- In3Ag5O4 (C2/m): LDA average volume per atom 17.9 A^3/atom
- orthorhombic Al3Mg (#65), biaxially strained by +3% in the (001) plane: MACE-MPA-0 (machine-learned potential) average volume per atom 18.4 A^3/atom
- Nb: GFN1-xTB (tight binding) average volume per atom 19.1 A^3/atom; vs lab value: volume 18.07 Å³/atom (diffraction)
- hexagonal AlInO3 (#194): PET-OMat-S (machine-learned potential) average volume per atom 11.2 A^3/atom
- hexagonal ordered ScGa0.5Al0.5O3 (#187): PBEsol average volume per atom 10.7 A^3/atom
- tetragonal SnBa2O4 (#139): CHGNet 0.3.0 (machine-learned potential) average volume per atom 17.1 A^3/atom; vs lab value: volume 16.17 Å³/atom (diffraction)
- anatase (TiO2): PBE average volume per atom 11.7 A^3/atom; vs lab value: volume 11.17 Å³/atom (diffraction)
- BiHF2 (P4/mmm): PBE average volume per atom 22.4 A^3/atom
- orthorhombic Nb5Ti5Ge6 (#38), uniaxial strain ∥ [100]: +3.6%: PBEsol average volume per atom 16.8 A^3/atom
- NbCrN (P4/nmm): r²SCAN average volume per atom 11.1 A^3/atom; vs lab value: volume 11.36 Å³/atom (diffraction)
- rhombohedral ReCl6 (#148): rev-vdW-DF2 average volume per atom 23.6 A^3/atom
- tetragonal ordered Sc0.5Al0.5N (#123), biaxially strained by +3% in the (100) plane: PBE average volume per atom 10.7 A^3/atom